Simulation summary

Within DFT (r2SCAN), Zr5Se3S (Cm) is found to have an average nearest-neighbor distance around Se (CN = 6) of 2.795 Å and an average nearest-neighbor distance around S (CN = 6) of 2.681 Å.

Within DFT (PBEsol), NbCoCuIn intermetallic (F-43m) is found to have a Hill shear modulus of 47.10 GPa, a Young's modulus (Voigt–Reuss–Hill average) of 130.0 GPa, a stiffness matrix element C11 of 212.7 GPa, a stiffness matrix element C12 of 164.4 GPa, a stiffness matrix element C44 of 73.44 GPa and a νH of 0.380.

Within HISS, a thin (100)-oriented layer of RuIr2Co intermetallic (approximately 8 Å in thickness, {110}-oriented in the parent tetragonal frame, platinum in place of the outermost ruthenium) is found to have a theoretical Eg of 0.00 eV.

The (100) surface of VMo4 intermetallic (C2/m) (film 12.6 angstroms in thickness) was studied in DFT (r2SCAN), where its surface energy σ equals 3.08 J m⁻².

A Cu_Zn center (next to 4 Ta and 8 Zn) in TaZn3 intermetallic (P4/mmm) (on 1 of 24 sublattice sites) was studied in DFT (r2SCAN), where its ΔE_sub equals -0.21 eV.

Ti4Rh4AsP3 (P-43m) was studied in TPSS, where its E_f equals -0.87 eV atom⁻¹.

Within hybrid DFT (HSE06), a Ge_i× center in Sr3GeO (Imma) (30-site supercell, all Δμ = 0 relative to the elemental phases) (remark: doubtful: it includes the strain energy of another functional's geometry) is found to have a formation energy of 1.77 eV.

Within PET-MAD-S 1.6 (machine-learned potential), the (010) surface of strontium tungsten gallium oxide SrWGaO5 (C2/c) (film 9.1 angstroms in thickness) is found to have a surface energy σ of 0.70 J m⁻².

The (010) surface of TiPt2 intermetallic (Immm) (film 11.3 angstroms in thickness) was studied in DFT (r2SCAN), where its work function φ equals 4.53 eV.

A Sr_Mg center in wurtz-stannite MgCu2SiS4 (on 1 of 4 sublattice sites) was studied in DFT (r2SCAN), where its a equals 7.766 Å, its unit-cell edge length b equals 6.349 Å, its unit-cell edge length c equals 6.182 Å, its mean dopant-site bond length (CN = 4) equals 2.852 Å and its relative change in volume per atom equals 2.506 %.

Within BLYP, the (101) surface of cobalt germanide CoGe2 (I4/mcm) (film 7.5 angstroms in thickness) is found to have a work function φ of 4.10 eV.

Within DFT (PBEsol), an In_Be center in sodium beryllium phosphide NaBeP (P-6m2) (on 1 of 12 sublattice sites) is found to have a theoretical widest band gap in the vicinity of the Fermi level of 0.434 eV and a theoretical E_LUMO − E_HOMO of 0.000 eV.

The (110) surface of UAs (Pm-3m) (7.3 Å film) was studied in DFT-LDA (remark: doubtful: it includes the strain energy of another functional's geometry), where its surface energy σ equals 1.29 J m⁻².

CoRu3Ni3 intermetallic (Imm2) was studied in hybrid DFT (HSE06) (remark: doubtful: the cell isn't fully relaxed), where its volume per atom equals 12.5 Å^3/atom.

An Al_Co× center in Ti2CoAl intermetallic (I4/mmm) (32-atom simulation cell) was studied in DFT (r2SCAN) (remark: doubtful), where its largest atomic spin magnetic moment equals 1.236 Bohr magnetons.

Within DFT (PBEsol), the (11-20) surface of InGaAs2 (R-3m) (5.8 Å film) is found to have a surface energy σ of 0.64 J m⁻².

The (11-20) surface of CaPuO4 (R-3m) (7.7 Å film) was studied in DFT (PBEsol), where its net magnetic moment μ equals 0.33 μ_B/atom.

Bi substituting for Te (site 4 of 4) in Ge4Sb2Te7 (R-3m) (1 in 28) was studied in hybrid DFT (HSE06) (remark: doubtful: it includes the strain energy of another functional's geometry), where its ΔE_sub equals 1.14 eV.

Within PBEsol+SOC, TaMnNi5Rh intermetallic (Pmmm) (remark: doubtful: it includes the strain energy of another functional's geometry) is found to have a formation energy referenced to the P4/mmm phases of TaMnRh6 and TaMnNi6 of 4.826 meV per atom.

Within DFT (PBEsol), the (110) surface of Ti3MoNi2 intermetallic (P4/mmm) (film 8.7 angstroms in thickness) is found to have a work function φ of 4.36 eV.

Within DFT (r2SCAN), InAl3N3As (Pm) is found to have a N(E) within ~0.4 eV of EF of 0.042 states/eV per atom.

Au4Ag5 intermetallic (I4/mmm) was studied in PET-OMat-S (machine-learned potential), where its volume per atom equals 17.8 Å^3/atom.

A neutral Y vacancy in YFeSi (P4/nmm) (24-atom cell, from the pure elements) was studied in DFT (r2SCAN), where its formation energy equals 3.39 eV.

Within DFT (PBEsol), SrPdAg intermetallic (Imma) is found to have a N(E) within ~0.4 eV of EF of 0.325 states/eV per atom, a Hill shear modulus of 30.98 GPa, a Young's modulus (Voigt–Reuss–Hill average) of 81.82 GPa, a νH of 0.321, a longitudinal wave velocity of the polycrystalline aggregate of 3.839 km/s and a S-wave velocity of the polycrystalline material of 1.972 km/s.

K2HgSnSe4 (I-42m) was studied in DFT (r2SCAN), where its volume per atom equals 29.1 Å^3/atom. Measurements on it find a volume of 28.27 Å³/atom (diffraction).

A Sn_As center (site 1 of 6) in indium gallium arsenide In5Ga3As8 (Pmm2) (on 1 of 16 sublattice sites) was studied in SevenNet-0 (machine-learned potential), where its ΔE_sub equals 0.79 eV.

Within r2SCAN+D4, AlSiS3 (P-31m) is found to have an ε(0) of 10.5.

A Mo_W× center (site 3 of 3) in NbW6Mo intermetallic (P4/mmm) (32-site supercell, all Δμ = 0 relative to the elemental phases) was studied in PET-OMat-S (machine-learned potential), where its formation energy equals -0.05 eV.

Within DFT (r2SCAN), the sodium molybdenum fluoride Na2MoF6 (P-31m) is found to have an E_f of -2.90 eV atom⁻¹.

An As_N center in Sr3NBi (Pm-3m) (on 1 of 7 sublattice sites) was studied in SCAN+rVV10 (remark: doubtful: it includes the strain energy of another functional's geometry), where its ΔE_sub equals 0.63 eV.

Within DFT (PBEsol), a thin (001)-oriented layer of yttrium scandium telluride YSc2Te4 (roughly 13 angstroms thick, using the ordered phase's crystallographic axes) is found to have a work function φ of 4.77 eV.

A sheet of CrGaSe3 (P21/m) (1 layer) was studied in HISS, where its net magnetic moment μ equals 0.60 μ_B/atom.